| Formula | Symmetry | Case | Functional | Remark | Volume per atom [Å³ per atom] | observed |
|---|---|---|---|---|---|---|
| Co6Pd | P-3m1 | -0.75% biaxial strain in the (0001) plane | MEAM (force field) | - | 12 | - |
| Ru3Ir | Pmm2 | - | PET-OMat-S (machine-learned potential) | - | 14 | - |
| Al1 C2 Ga1 Zr4 | P-6m2 | - | SevenNet-0 (machine-learned potential) | - | 18 | - |
| ordered In0.5Ga0.5N | P-4m2 | [001] axis strained uniaxially by +1.5% | PBEsol | - | 13 | - |
| B4 Co3 La1 O12 | R32 | biaxially strained by +2% in the (0001) plane | PBEsol | - | 9 | - |
| Ge5 Na1 | P-421m | [110] axis strained uniaxially by +1% | LDA | - | 20 | - |
| O2 Te1 | P43212 | - | PBE | - | 16 | volume = 14.66 Å³/atom (diffraction) |
| cubic SrSnO3 | - | - | rigid-ion Morse (force field) | - | 13 | SrSnO3 (Pnma): volume = 13.13 Å³/atom (diffraction) |
| NiAgCu2 | R3m | -2% uniaxial strain along [0001] | EAM (force field) | - | 13 | - |
| ordered In0.5Ga0.5P | P3m1 | biaxially strained by +0.8% in the (0001) plane | PBEsol | - | 23 | - |
| O1 Sb2 Te2 | P4/nmm | - | PBE+D3(BJ) | - | 26 | - |
| Ge1 S4 Sb1 Y1 | I-4m2 | - | PET-MAD-S 1.6 (machine-learned potential) | - | 23 | - |
| ordered AlAs0.5Sb0.5 | P3m1 | - | r²SCAN | - | 26 | - |
| Na4MgAu | I422 | - | WC | - | 28 | - |
| Al4 Ni3 | C2/m | - | PBEsol | - | 14 | - |
| Hf1 O6 Ti1 Zr1 | Imm2 | - | PBE | - | 11 | - |
| Al2 Cu1 | I4/mmm | 12 GPa | EAM (force field) | - | 13 | Al2 Cu1 (I4/mcm) at ambient pressure: volume = 14.96 Å³/atom (diffraction) |
| Cd2 Se3 Te1 Zn2 | Cm | biaxially strained by -4.5% in the (001) plane | Stillinger-Weber (force field) | - | 25 | - |
| cubic BaTiO3 | Pm-3m | -2.4% uniaxial strain along [110] | r²SCAN | - | 13 | unstrained BaTiO3 (Pm-3m): volume = 12.86 Å³/atom (diffraction) |
| S5 Ta1 V1 | P2/m | - | PBEsol | - | 20 | - |
| Pt3CoSi4 | P21/m | - | PBEsol | - | 14 | - |
| N4 Si2 Zr1 | R3m | - | GFN1-xTB (tight binding) | doubtful: it relaxed to a cell whose proportions differ from the given one's by over 8% | 10 | - |
| Li6 O5 Pb1 | I4mm | - | MACE-MPA-0 (machine-learned potential) | - | 10 | - |
| IrAgCuAl9 | P4mm | - | PBE | - | 16 | - |